Crystal, Symmetry, Case, observed, Theory, Result
CaAu, Cmcm, -, -, r2SCAN-L, density of states within about 0.2 eV of the Fermi level 0.599 states/eV per atom; mean Fermi velocity 5.201 10⁵ m/s
KNaTiF6, P312, +3% isotropic strain within the (10-10) plane, -, r2SCAN, lattice constant c 5.534 Å; density 2.439 g/cm³; mean distance to the nearest neighbour 2.011 Å; shortest distance from F to its first shell of neighbours 1.875 Å; longest distance from F to its first shell of neighbours 1.881 Å; strain normal to the (10-10) plane -2.583 %
Lu2Cl3I3, P-6, -, -, r2SCAN, static dielectric constant 6.7
palladium, Fm-3m, -, volume = 14.71 Å³/atom (diffraction), PBEsol, volume 14.5 Å³ per atom